First-principles data

- Ac2Cl9Cs3 in R3m, #160: PBE calculated minimum direct band gap 4.79 eV
- IMoS in F-43m, #216: HSE06 calculated minimum direct band gap 1.95 eV
- lithium hexafluoroferrate in C2/m, #12: HSE06 calculated minimum direct band gap 5.21 eV
- Mn3Nb6O11 in P-3m1, #164: r2SCAN calculated minimum direct band gap 0.96 eV
- KTaF6 in P312: r2SCAN0 calculated minimum direct band gap 10.19 eV, ρ 3.66 g/cm3, signed distance to the hull of all other phases (positive above) 14 meV/atom
- C4N4NdTl in P4/nbm, #125: r2SCAN (remark: 4f levels left out) calculated minimum direct band gap 2.50 eV
- AlCdGeN3 in Cc, #9: HSEsol calculated minimum direct band gap 3.37 eV, ρ 5.94 g/cm3, signed distance to the hull of all other phases (positive above) 16 meV/atom
- LiO12Rb3Sb4 in R3, #146: r2SCAN calculated minimum direct band gap 2.46 eV
- O12P4Rb2Sr in I-4, #82: HSE06 calculated minimum direct band gap 7.51 eV, ρ 3.11 g/cm3, signed distance to the hull of all other phases (positive above) -11 meV/atom
- LuAuO2 in P63/mmc: r2SCAN+rVV10 calculated minimum direct band gap 2.89 eV
- AgF6K2Li in Fm-3m, #225: r2SCAN calculated minimum direct band gap 1.23 eV
- ClCuTe3Y2 in P3m1, #156: HSE06 calculated minimum direct band gap 1.77 eV
- MgSn2F6 in Pmn21: HSE06 calculated minimum direct band gap 5.39 eV
- cubic potassium hexafluoroantimonate: HSE06 calculated minimum direct band gap 7.86 eV
- Na2ZnPo2 in Ibam: HSE06 calculated minimum direct band gap 1.58 eV
- α-silver(II) fluoride: r2SCANh calculated minimum direct band gap 2.12 eV, ρ 5.83 g/cm3; vs observed: band gap = 2.2 eV (alpha-AgF2, ceramic, spectroscopic ellipsometry), density = 5.942 g/cm³ (293 K)